Calculated properties

At the MACE-MPA-0 (machine-learned potential) level, rhombohedral Bi1 Fe2 O6 Ti1 (R3) (remark: not the ground state) shows a bulk modulus K of 123 GPa.

Measurements on ZnS (F-43m) find a bulk modulus of 76 GPa (cubic ZnS type, mean cation polyhedral modulus, equals crystal's by symmetry). According to DFT-r2SCAN, zincblende ZnS (F-43m) has a bulk modulus K of 80 GPa.

At the DFT-PBEsol level, CsCl-type PtAl shows a bulk modulus K of 203 GPa.

According to PET-MAD-S 1.6 (machine-learned potential), GaSi11 (Cm) has a bulk modulus K of 88 GPa.

At the DFT-PBE level, cubic Bi1 Pt1 Y1 (F-43m) shows a bulk modulus K of 88 GPa.

According to PET-OMat-S (machine-learned potential), monoclinic Al3 B8 Mg1 (C2/m) has a bulk modulus K of 183 GPa.

At the PET-OMat-S (machine-learned potential) level, trigonal ordered Hg0.5Cd0.5Se (P3m1) (using the HgZnSe2 cell parameters) shows a bulk modulus K of 72 GPa.

As measured, Ir (Fm-3m) has a bulk modulus of 383 GPa (fcc, powder, 300 K, diamond-anvil cell x-ray diffraction). At the DFT (LDA) level, Ir shows a bulk modulus K of 407 GPa.

At the MACE-MPA-0 (machine-learned potential) level, hexagonal Ag3 As4 Eu4 In1 (P-6m2) shows a bulk modulus K of 50 GPa.

At the MACE-MPA-0 (machine-learned potential) level, tetragonal Ga1 O4 Ta1 (I41/amd) shows a bulk modulus K of 233 GPa.

In the lab, TaN (phase not stated) shows a bulk modulus of 288 GPa. At the PET-OMat-S (machine-learned potential) level, cubic TaN shows a bulk modulus K of 297 GPa.

According to PET-OMAD-S (machine-learned potential), InGa4N5 (R3m) has a bulk modulus K of 165 GPa.

At the SevenNet-l3i5 (machine-learned potential) level, rhombohedral Al3 O6 Sc1 (R-3) shows a bulk modulus K of 176 GPa.

Experiment gives Au (Fm-3m) a bulk modulus of 180 GPa (fcc). At the DFT-PBE level, Au shows a bulk modulus K of 141 GPa.

Experimentally, Ag (Fm-3m) has a bulk modulus of 103.6 GPa (single crystal, from (C11+2C12)/3, ultrasonic). According to revPBE, Ag has a bulk modulus K of 74 GPa.

According to DFT (LDA), rhombohedral ordered In0.75Ga0.25H3 (R-3m) has a bulk modulus K of 29 GPa.

According to MACE-MPA-0+D3(BJ) (machine-learned potential), monoclinic ordered Ta0.25Nb0.75Sb (Cm) has a bulk modulus K of 168 GPa.

According to PET-OMat-S (machine-learned potential), Fe3CoB4 (Pm) has a bulk modulus K of 263 GPa.

In the lab, Al1 Sb1 (F-43m) shows a bulk modulus of 59.2 GPa (298 K, adiabatic). According to PBE+D3(BJ), Al1 Sb1 has a bulk modulus K of 55 GPa.

According to SevenNet-l3i5 (machine-learned potential), orthorhombic In2 N5 Sc2 Y1 (Cmcm) has a bulk modulus K of 165 GPa.

At the DFT-r2SCAN level, RbAgF3 (Pm-3m) (started as I4/mcm) shows a bulk modulus K of 69 GPa.

At the DFT (LDA) level, tetragonal ordered SnS0.5Se0.5 (P4/mmm) shows a bulk modulus K of 62 GPa.

At the SevenNet-l3i5 (machine-learned potential) level, monoclinic F5 Ge2 O1 (C2/m) shows a bulk modulus K of 73 GPa.

According to PET-OMat-S (machine-learned potential), hexagonal Al3 C4 Hf1 Nb1 (P-6m2) has a bulk modulus K of 196 GPa.